Calculated properties

| crystal | space group | system | method | remark | result | measured |
|---|---|---|---|---|---|---|
| NaNbO2 | P63/mmc | - | DFT-PBEsol | - | volume 10.8 Å³ per atom | volume 11.01 Å³/atom (diffraction) |
| Er2Si2O7 | C2/m, monoclinic | - | DFT-PBE | - | volume 13.1 Å³ per atom | Er2Si2O7 (P21/c): volume 12.69 Å³/atom (diffraction) |
| CuHgSCl | Pbam, orthorhombic | - | r²SCAN+rVV10 | - | density 6.41 g/cm³; energy above competing phases 0 meV/atom; cohesive energy 2.83 eV/atom | CuHgSCl (orthorhombic): density 6.16 g/cm³ (295 K, from X-ray cell) |
| Np2O2Te | I4/mmm, tetragonal | - | DFT-PBE | - | net moment 1.60 μB per atom | - |
| Na3Fe6O10 | P1, triclinic | - | r²SCAN+U | - | largest atomic moment 3.99 μB; magnetisation 1.19 T; lead of parallel spins over the best other order -27 meV per magnetic atom | - |
| orthorhombic perovskite TmFeO3 | - | - | hybrid DFT (HSE06) | 4f levels left out | computed band gap 3.67 eV | - |
| Ni2GaAlSn | P3m1, trigonal | - | DFT-PBE | - | net moment 0.00 μB per atom | - |
| NbNiPt | P42nm | - | DFT (r2SCAN) | - | volume 14.7 Å³ per atom | - |
| MnCo4Al3 | Im-3m, cubic | - | DFT (r2SCAN) | - | largest atomic moment 3.08 μB; magnetisation 0.55 T; size of the spin polarisation at Fermi level 30 %; lead of parallel spins over the best other order 22 meV per magnetic atom | - |
| FeSb2 | I4/mcm, tetragonal | - | DFT (r2SCAN) | - | largest atomic moment 2.84 μB; magnetisation 0.50 T; size of the spin polarisation at Fermi level 26 %; lead of parallel spins over the best other order 64 meV per magnetic atom | - |
| AgPbCu2Pd3O8 | C2/m, monoclinic | - | DFT (r2SCAN) | - | computed band gap 0.32 eV | - |
| CeB5 | P4/mmm, tetragonal | - | DFT-PBE | - | net moment 0.00 μB per atom | - |
| Rb2NaAsBr6 | Fm-3m, cubic | - | a fit to the RPA's screening (on r²SCAN's bands) | - | inverse range of the screening 1.15 Å⁻¹ | - |
| SrAs2O6 | P-31m, trigonal | - | PBEsol, fully quasi-harmonic | - | mean linear thermal expansion at 300 K in the full quasi-harmonic approximation by PBEsol 6.3 10⁻⁶/K | - |
| Co5S8 | F-43m, cubic | double counting: fixed, kelvin: 600 | PBEsol+DMFT at 600 K with a fixed double counting, paramagnetic | - | paramagnet's gap by DMFT 0.0 eV; mass enhancement by DMFT 1.6; electronic heat capacity coefficient γ by DMFT, per formula unit 36.5 mJ/(mol K²); paramagnet's largest lasting local moment along one axis by DMFT 0.8 μB; largest instantaneous local moment along one axis by DMFT 1.68 μB | - |
| ordered AgTe0.5S0.5 | Pca21, orthorhombic | - | DFT-PBE | - | computed band gap 0.41 eV | - |